Computed values

orthorhombic CoPtNi₂ [Pmmm] | SevenNet-l3i5 (machine-learned potential) (remark: without LO-TO splitting) | maximum zone-center phonon frequency (no LO-TO splitting) 250 cm⁻¹
BiSbO4 [Cmmm] | HSE06@PBE | theoretical direct band gap 3.186 eV
trigonal AuCu₉Ga₂ [P3m1] | SevenNet-l3i5 (machine-learned potential) | lowest optical phonon frequency at Γ (imaginary shown as negative) 20.12 cm⁻¹
rhombohedral ScBi₂MnO₆ [R3] | DFT-r2SCAN | electronic density of states near the Fermi level (within about 0.2 eV) 0.394 states/eV per atom | spin polarization P close to the Fermi level 100 % | maximum spin magnetic moment on a single atom 3.761 Bohr magnetons
δ-MoN [P6₃mc], -3% axial strain in the [0001] direction | DFT-PBEsol | V/N 9.7 Å3/atom [measured: unstrained MoN (P63mc): volume 10.01 Å³/atom (diffraction)]
WS₂, two-dimensional crystal, ε_biax = +1.5% in plane | revPBE | elastic strain energy 6.927 meV per atom | mean in-plane 2D stress (positive = tensile) 2.376 N/m
rhombohedral LaAgO₂ [R-3m], +2% axial strain in the [0001] direction | DFT-PBEsol | elastic strain energy 3.423 meV per atom | uniaxial stress (tension positive) 2.968 GPa
trigonal CsCrMo₂O₈ [P-3m1] | PBE+U | maximum spin magnetic moment on a single atom 2.870 Bohr magnetons
Ag3As [Pm-3m] | PET-OMAD-S (machine-learned potential) | B0 105 GPa
zinc-blende GaSb, -2% biaxial strain parallel to (001) | DFT-PBE | elastic strain energy 6.284 meV per atom | average in-plane stress (σxx + σyy)/2 (tensile > 0) -1.663 GPa
rock-salt LaS [Fm-3m] | DFT-PBE | electronic density of states near the Fermi level (within about 0.2 eV) 0.497 states/eV per atom | mean Fermi velocity ⟨vF⟩ 8.194 10⁵ m/s | polycrystalline shear modulus in the Voigt-Reuss-Hill approximation 36.68 GPa | Young's modulus (Voigt–Reuss–Hill average) 95.87 GPa | C11 195.6 GPa | C12 26.32 GPa
CdSnSTe [R3m] | SCAN (remark: doubtful: it includes the strain energy of another functional's geometry) | enthalpy of formation -0.35 eV per atom
monoclinic NbW₃S₇Se [Pm], -0.75% axial strain in the [010] direction | PBE+D3(BJ) (remark: doubtful) | electronic density of states near the Fermi level (within about 0.4 eV) 0.235 states/eV per atom
Ge2SSe [P21/m], -0.75% uniaxial strain along [010] | DFT (LDA) | harmonic average of the effective mass of holes over crystal directions 0.366 m₀ | elastic strain energy 0.289 meV per atom | uniaxial stress (tension positive) -0.558 GPa
tetragonal Sr₄MgTi₃O₁₀ [I4/mmm] | DFT-PBEsol | electronic density of states near the Fermi level (within about 0.4 eV) 0.270 states/eV per atom | spin polarization P close to the Fermi level 14.66 % | maximum spin magnetic moment on a single atom 0.447 Bohr magnetons | energy difference ΔE with respect to the Cm phase 97.56 meV per atom
monoclinic PbGe₅ [P2₁] | SevenNet-l3i5 (machine-learned potential) | V/N 24.1 Å3/atom
SnGe2Si3N8 [Pm], -1.2% biaxial strain in the (010) plane | DFT-PBE | lowest optical phonon frequency at Γ (imaginary shown as negative) 91.12 cm⁻¹ | mean high-frequency relative permittivity 5.030 | long-wavelength index of refraction (isotropic average) 2.243
In2Si2O7 [C2/m], +3% biaxial strain in the (100) plane, other dimensions held | PET-OMat-S (machine-learned potential) | elastic strain energy 21.76 meV per atom | average in-plane stress (σxx + σyy)/2 (tensile > 0) 8.763 GPa
tetragonal KBaI₂Br [P4/mmm] | AM05 | V/N 56.0 Å3/atom
trigonal ordered PtS₀.₇₅Se₁.₂₅ [P3m1], +1.2% biaxial strain parallel to (0001) | rev-vdW-DF2 | electronic density of states near the Fermi level (within about 0.4 eV) 0.263 states/eV per atom | elastic strain energy 3.155 meV per atom | average in-plane stress (σxx + σyy)/2 (tensile > 0) 2.136 GPa
orthorhombic PtCuAlAs [Pmn2₁] | DFT-PBE | volumetric mass density 9.389 g/cm³ | mean distance to the closest neighbouring atom 2.478 Å | lattice parameter a 3.650 Å | unit-cell edge length b 6.052 Å | c 5.774 Å | mean distance between the copper site and the 10 closest atoms 2.737 Å
trigonal ordered Al₀.₇₅Ga₀.₂₅As [P3m1] | MACE-MPA-0 (machine-learned potential) | V/N 23.6 Å3/atom
CdHgS2 [R3m] | PET-OMat-S (machine-learned potential) | V/N 26.5 Å3/atom
monoclinic Sc₂GeSnO₇ [Cm] | DFT-PBE (remark: doubtful) | harmonic average of the effective mass of holes over crystal directions 2.308 m₀
trigonal ordered GaTe₀.₅Se₀.₅ [P3m1], +1.6% biaxial strain parallel to (0001) | PBEsol+D3 | elastic strain energy 3.834 meV per atom | average in-plane stress (σxx + σyy)/2 (tensile > 0) 1.347 GPa
orthorhombic ZnSnO₂ [Imma] | DFT (LDA) (remark: doubtful) | harmonic average of the effective mass of holes over crystal directions 1.025 m₀
Hf2Ti2CN3 [R-3m] | optB88-vdW | theoretical energy gap 0.00 eV
orthorhombic SiO₂ [Cmce] | DFT-PBEsol | lattice parameter a 9.101 Å | unit-cell edge length b 10.20 Å | c 8.997 Å | volumetric mass density 1.911 g/cm³ | mean distance to the closest neighbouring atom 1.612 Å | shortest O–neighbor distance in the first coordination shell 1.609 Å [measured: SiO2 (amorphous, fused quartz fiber): density 2.2 g/cm³]
orthorhombic YAl₃N₄ [Pmmm] | RPBE | theoretical energy gap 1.63 eV
tetragonal Ba₂TiSnO₆ [P4/mmm] | DFT-PBE | C33 267.7 GPa | C44 101.0 GPa | polycrystalline Poisson's ratio ν (Hill average) 0.234 | vL (polycrystal) 6.523 km/s | transverse wave speed cT in a polycrystalline solid 3.844 km/s | Debye characteristic temperature from elastic data 528.7 K
SnPt3SSe7 [P3m1] | PBE+D3(BJ) | lattice parameter a 3.771 Å | c 20.35 Å | volumetric mass density 8.541 g/cm³ | mean distance to the closest neighbouring atom 2.556 Å | shortest Se–neighbor distance in the first coordination shell 2.521 Å | largest Se–ligand distance in the first coordination shell 2.711 Å
cubic ordered Ge₀.₅Sn₀.₅ [Fm-3m] | DFT-PBEsol | V/N 23.2 Å3/atom